First-principles data

When Mg5 S4 Te1 (I-4m2, No. 119) (+2.25% biaxial strain in the (001) plane, other dimensions held) is calculated with DFT (LDA), the energy relative to the unstrained cell is 8.802 meV/atom and the mean in-plane stress, positive in tension is 2.468 GPa. In the lab, CaO (Fm-3m) at ambient pressure shows a volume of 13.94 Å³/atom (298 K, diffraction). When lime (CaO) (at 4 GPa) is calculated with MACE-MPA-0+D3(BJ) (machine-learned potential), the volume is 13 Å³/atom. When Hf2 N2 S1 (P63/mmc, No. 194) is calculated with DFT-r2SCAN, the lattice constant a is 3.571 Å, the lattice constant c is 12.75 Å, the density is 9.832 g/cm³, the mean distance to the nearest neighbour is 2.245 Å and the shortest distance from Hf to another atom is 2.108 Å. Experimentally, Cu1 O3 Se1 (P21/c) at ambient pressure has a volume of 13.36 Å³/atom (diffraction). When Cu1 O3 Se1 (P-1, No. 2) (at 4 GPa) is calculated with HSE06+D3(BJ) (remark: not the ground state), the volume is 12 Å³/atom. When Ga4 In2 P1 Sb5 (P3m1, No. 156) (+1.2% biaxial strain in the (11-20) plane) is calculated with DFT-r2SCAN (remark: without LO-TO splitting), the highest zone-center phonon frequency is 335 cm-1. When Bi1 In1 S4 (P2/c, No. 13) is calculated with MACE-MPA-0 (machine-learned potential), the formation energy is -0.2 eV/atom. We ran DFT-r2SCAN on Al1 Li1 S2 (R-3m, No. 166) (remark: doubtful) and found that its hole mass (harmonic mean over directions) is 0.801 m_e. In experiments on PtAl (P213), the formation enthalpy is -47.95 kcal/mol (298 K). When PtAl (P4/nmm) is calculated with RPA@r2SCAN, the formation energy is -1.0 eV/atom. We ran MACE-MPA-0 (machine-learned potential) on MnFeAl2 (P4/mmm) (-1% biaxial strain in the (100) plane) and found that its lowest optical phonon at the zone centre (negative if imaginary) is 184.4 cm⁻¹. We ran DFT-r2SCAN on SrAuNiZn (R3m) and found that its resistivity times mean free path, ρλ (in the basal plane) is 11.11 10⁻¹⁶ Ω m² and its resistivity times mean free path, ρλ (along c) is 37.14 10⁻¹⁶ Ω m². When Cd1 Ge1 Se4 Sn1 Zn1 (Pm, No. 6) is calculated with MACE-MPA-0 (machine-learned potential), the bulk modulus is 24 GPa. We ran rVV10 on W3Se4Te2 (P-3m1) and found that its volume is 23 Å³/atom.